First-principles data

At the PET-OMat-S (machine-learned potential) level, ordered Ba0.25Sr0.5Ca0.25S [Cmmm, No. 65] shows a mean atomic volume of 28.1 Å³ per atom.

According to DFT-LDA, Pb2SeO4F2 [C2/c, No. 15] has a mean atomic volume of 14.3 Å³ per atom.

At the SevenNet-l3i5 (machine-learned potential) level, ZnTiO3 (zinc metatitanate) [P-1, No. 2] shows a mean atomic volume of 14.7 Å³ per atom.

According to HSE, HgSrO2 [R-3m, No. 166] has a mean atomic volume of 20.4 Å³ per atom. In experiments on HgSrO2 (P3221), the volume is 20.14 Å³/atom (diffraction).

At the r²SCAN level, PbZrF6 (lead hexafluorozirconate) [Fm-3m, No. 225] shows a mean atomic volume of 22.3 Å³ per atom.

According to GGA-PBEsol, Pt3Ir2Co [Cmmm] has a mean atomic volume of 14.0 Å³ per atom.

At the PET-OMAD-S (machine-learned potential) level, PtAg [Pmmn, No. 59] shows a mean atomic volume of 15.8 Å³ per atom.

At the SevenNet-l3i5+D3(BJ) (machine-learned potential) level, ordered Al0.625In0.25Ga0.125Sb0.5As0.5 [P1, No. 1] shows a mean atomic volume of 27.5 Å³ per atom.